Computed values

Q: What does r2SCAN+rVV10 give for cubic magnesium selenide [P4₃32, #212]?
A: The formation energy from the elements is -0.96 eV atom⁻¹.
As measured, MgSe (NaCl type (B1), Fm-3m) has a formation enthalpy of -272 kJ/mol, or -1.41 eV/atom (298 K).

Q: What does DFT (r2SCAN) give for SbBO3 [P21/c] (no spin)?
A: The formation energy from the elements is -1.91 eV atom⁻¹.

Task: estimate the DFT (r2SCAN) result for PbMn4Fe3O12 [Im-3].
Answer: formation energy from the elements -1.74 eV atom⁻¹

Q: What does r2SCAN+U give for NaLiMnO3 [C2/m] (remark: the magnetic order is undecided)?
A: The maximum magnetic moment on an individual atom is 2.66 μ_B, the volume magnetization μ0M is 0.63 T and the energetic preference for ferromagnetism over the lowest-lying alternative ordering is 0.0 meV per magnetic atom.

Task: estimate the r2SCAN+U result for tetragonal CsV₂O₅ [P4/n, #85].
Answer: theoretical Eg (direct) 1.95 eV

Q: What does hybrid DFT (HSE06) give for monoclinic CaNb₂N₄ [Pc, #7]?
A: The theoretical Eg (direct) is 2.61 eV.

Q: What does DFT (r2SCAN) give for hexagonal Na₂Nb₃O₆ [P6̄2m, #189]?
A: The mean atomic volume is 12.0 Å^3/atom.

Task: estimate the DFT-PBE result for cubic hafnium(IV) nitride [P4̄3m, #215].
Answer: magnetization M 0.00 μ_B/atom

Q: What does hybrid DFT (HSE06) give for post-perovskite sodium magnesium fluoride?
A: The mean atomic volume is 11.2 Å^3/atom.
In experiments on NaMgF3 (Pnma), the volume is 11.16 Å³/atom (100 K, diffraction).

Q: What does r2SCAN+rVV10 give for rhombohedral Tl₃BiTe₃ [R3m, #160]?
A: The theoretical band gap is 0.53 eV.

Q: What does DFT (r2SCAN) give for monoclinic LaBC₅ [Pm, #6]?
A: The crystal density is 4.51 g/cm³, the E_coh is 7.02 eV atom⁻¹ and the electronic DOS g(EF) is 0.138 per eV per atom.

Q: What does r2SCAN+U give for BeMnCl4 [Pc]?
A: The formation energy from the elements is -1.59 eV atom⁻¹.